Task: estimate the SCAN result for Ti2VCN2 (space group I4/mmm).
Answer: electronic density of states near the Fermi level (within about 0.2 eV) 0.387 states/eV per atom

Q: What does TM give for VCoSi (space group No. 186)?
A: The electronic density of states near the Fermi level (within about 0.2 eV) is 0.297 states/eV per atom.

Q: What does PBEsol+SOC give for ZrAgSn (space group No. 216)?
A: The electronic density of states near the Fermi level (within about 0.2 eV) is 0.648 states/eV per atom.

Task: estimate the r²SCAN result for tungsten diarsenide (space group No. 12) ((010) in-plane biaxial strain of +2.4%).
Answer: electronic density of states near the Fermi level (within about 0.2 eV) 0.391 states/eV per atom, strain energy per atom 20.11 meV/atom and average in-plane normal stress (+ tensile, − compressive) 7.341 GPa

Q: What does r²SCAN+SOC give for LaAu4Ag2 (space group I4/mmm)?
A: The electronic density of states near the Fermi level (within about 0.2 eV) is 0.497 states/eV per atom.

Task: estimate the GGA-PBEsol result for Co2NiGe2 (space group R3m) (-1.6% uniaxial strain along [11-20]).
Answer: electronic density of states near the Fermi level (within about 0.2 eV) 0.501 states/eV per atom, strain energy per atom 1.466 meV/atom and uniaxial stress (tension positive) -2.417 GPa

Q: What does HSE06+D3(BJ) give for ZrPt$_2$S$_2$Se$_4$ (space group No. 156) ([11$\bar{2}$0]–[1$\bar{1}$00] shear strain: +1.5%)?
A: The electronic density of states near the Fermi level (within about 0.2 eV) is 0.102 states/eV per atom, the strain energy per atom is 0.923 meV/atom and the τ is 0.991 GPa.

Q: What does r²SCAN+rVV10 give for Fe$_2$CoPtNi$_2$ (space group No. 99) ((110) in-plane biaxial strain of -1.6%)?
A: The electronic density of states near the Fermi level (within about 0.2 eV) is 0.826 states/eV per atom, the spin polarization ratio near the Fermi energy is -65.07 %, the largest on-site spin moment is 3.045 μB, the strain energy per atom is 3.420 meV/atom and the average in-plane normal stress (+ tensile, − compressive) is -2.664 GPa.

Task: estimate the LDA+U result for BaIrSiO$_6$ (space group No. 149).
Answer: electronic density of states near the Fermi level (within about 0.2 eV) 0.708 states/eV per atom, spin polarization ratio near the Fermi energy 22.04 % and largest on-site spin moment 0.551 μB

Task: estimate the TASK result for HfNi5 (space group Cmmm) (-3% biaxial strain in the (100) plane) (remark: doubtful: the average over energy may be far from the value at the Fermi level itself, and can even change the other way).
Answer: electronic density of states near the Fermi level (within about 0.2 eV) 0.850 states/eV per atom

Task: estimate the optB88-vdW result for SrCuPtGe2 (space group I-4m2).
Answer: electronic density of states near the Fermi level (within about 0.2 eV) 0.485 states/eV per atom

Q: What does SCAN give for Ni$_2$WCu (space group No. 123)?
A: The electronic density of states near the Fermi level (within about 0.2 eV) is 0.534 states/eV per atom and the average Fermi velocity is 4.337 10⁵ m/s.

Task: estimate the DFT-LDA result for Ge$_4$Si$_3$C (space group No. 6) (-3.6% (100) biaxial strain, out-of-plane dimension fixed).
Answer: electronic density of states near the Fermi level (within about 0.2 eV) 0.150 states/eV per atom

Task: estimate the r²SCAN result for MnPt$_5$ (space group No. 65) ((010) in-plane biaxial strain of +1%).
Answer: electronic density of states near the Fermi level (within about 0.2 eV) 0.798 states/eV per atom, spin polarization ratio near the Fermi energy 20.71 %, largest on-site spin moment 4.173 μB, strain energy per atom 2.729 meV/atom and average in-plane normal stress (+ tensile, − compressive) 2.736 GPa

Task: estimate the GGA-PBEsol result for Ru$_7$Pt (space group No. 42).
Answer: electronic density of states near the Fermi level (within about 0.2 eV) 0.853 states/eV per atom, G$_{Hill}$ 190.6 GPa, polycrystalline Young's modulus (Hill) 482.2 GPa, Voigt-Reuss-Hill Poisson ratio ν$_{VRH}$ 0.265, polycrystalline longitudinal sound velocity 6.556 km s⁻¹ and v$_t$ (polycrystal) 3.707 km s⁻¹

Task: estimate the optB86b-vdW result for Ag (space group Fm-3m).
Answer: electronic density of states near the Fermi level (within about 0.2 eV) 0.266 states/eV per atom, average Fermi velocity 14.16 10⁵ m/s, directionally averaged bare plasma frequency 9.146 eV and orientation-averaged ρλ product 8.456 10⁻¹⁶ Ω m²
Experimentally, it has a plasma energy of 9.2 eV (Drude plasma energy).

Q: What does DFT-LDA give for manganese dioxide (space group No. 58)?
A: The electronic density of states near the Fermi level (within about 0.2 eV) is 0.249 states/eV per atom and the largest on-site spin moment is 2.579 μB.
Experimentally, MnO2 (rutile, P42/mnm) has an ordered moment of 2.34 μB (for Mn, neutron scattering).

Task: estimate the GGA-PBEsol result for Mn$_3$Rh (space group No. 221).
Answer: electronic density of states near the Fermi level (within about 0.2 eV) 1.460 states/eV per atom and average Fermi velocity 3.126 10⁵ m/s

Q: What does r²SCAN give for NbPt3 (space group Pm-3m)?
A: The electronic density of states near the Fermi level (within about 0.2 eV) is 1.294 states/eV per atom, the average Fermi velocity is 2.608 10⁵ m/s, the G$_{Hill}$ is 76.64 GPa, the polycrystalline Young's modulus (Hill) is 210.1 GPa, the c$_{11}$ is 363.9 GPa and the c$_{12}$ is 224.5 GPa.

Q: What does r²SCAN give for V2Pd (space group P4/nmm)?
A: The electronic density of states near the Fermi level (within about 0.2 eV) is 0.874 states/eV per atom, the directionally averaged bare plasma frequency is 4.598 eV, the in-plane Drude plasma frequency is 5.282 eV, the intraband plasma energy for polarisation parallel to the c axis is 2.758 eV, the orientation-averaged ρλ product is 9.139 10⁻¹⁶ Ω m² and the bulk resistivity × MFP, basal plane is 6.962 10⁻¹⁶ Ω m².

Q: What does r²SCAN give for Zr4CN2 (space group I-4m2) (on the lattice of Nb4CN2)?
A: The electronic density of states near the Fermi level (within about 0.2 eV) is 0.604 states/eV per atom.

Q: What does vdW-DF3-opt2 give for YRhAuAg (space group No. 47)?
A: The electronic density of states near the Fermi level (within about 0.2 eV) is 0.122 states/eV per atom.

Q: What does GGA-PBEsol give for Ag$_3$Sn (space group No. 25) (remark: doubtful: the k-mesh, or the interpolation on it, may be too coarse)?
A: The electronic density of states near the Fermi level (within about 0.2 eV) is 0.291 states/eV per atom.

Q: What does HSE give for HfTaSi (space group No. 129)?
A: The electronic density of states near the Fermi level (within about 0.2 eV) is 0.313 states/eV per atom.

Task: estimate the DFT-LDA result for Sr$_3$In (space group No. 123).
Answer: electronic density of states near the Fermi level (within about 0.2 eV) 1.062 states/eV per atom and average Fermi velocity 3.314 10⁵ m/s

Task: estimate the WC result for SrMgZnGa$_2$ (space group No. 119) (under 2 GPa).
Answer: electronic density of states near the Fermi level (within about 0.2 eV) 0.419 states/eV per atom

Q: What does GGA-PBEsol give for BaMgCu$_2$P$_2$ (space group No. 164)?
A: The electronic density of states near the Fermi level (within about 0.2 eV) is 0.108 states/eV per atom, the G$_{Hill}$ is 44.54 GPa, the polycrystalline Young's modulus (Hill) is 112.7 GPa, the c$_{11}$ is 177.5 GPa, the c$_{12}$ is 47.88 GPa and the c$_{13}$ is 50.93 GPa.

Task: estimate the rMS-RPBEl result for Sn$_3$Si$_2$ (space group No. 44) (+1% axial strain in the [010] direction).
Answer: electronic density of states near the Fermi level (within about 0.2 eV) 0.035 states/eV per atom

Task: estimate the BEEF-vdW result for TaCoRh (space group No. 12) (-1.5% (001) biaxial strain, out-of-plane dimension fixed).
Answer: electronic density of states near the Fermi level (within about 0.2 eV) 0.764 states/eV per atom, strain energy per atom 11.98 meV/atom and average in-plane normal stress (+ tensile, − compressive) -8.978 GPa

Task: estimate the GGA-PBEsol result for CdY2Ag (space group P4/mmm) (on the lattice of MgY2Ag).
Answer: electronic density of states near the Fermi level (within about 0.2 eV) 0.969 states/eV per atom and average Fermi velocity 2.901 10⁵ m/s

Q: What does HSE12s give for CaNiAgSi2 (space group I-4m2) (on the lattice of CaNiCuSi2)?
A: The electronic density of states near the Fermi level (within about 0.2 eV) is 0.344 states/eV per atom.

Task: estimate the optPBE-vdW result for LaTiBN (space group No. 129).
Answer: electronic density of states near the Fermi level (within about 0.2 eV) 0.795 states/eV per atom, spin polarization ratio near the Fermi energy -8.35 % and largest on-site spin moment 0.791 μB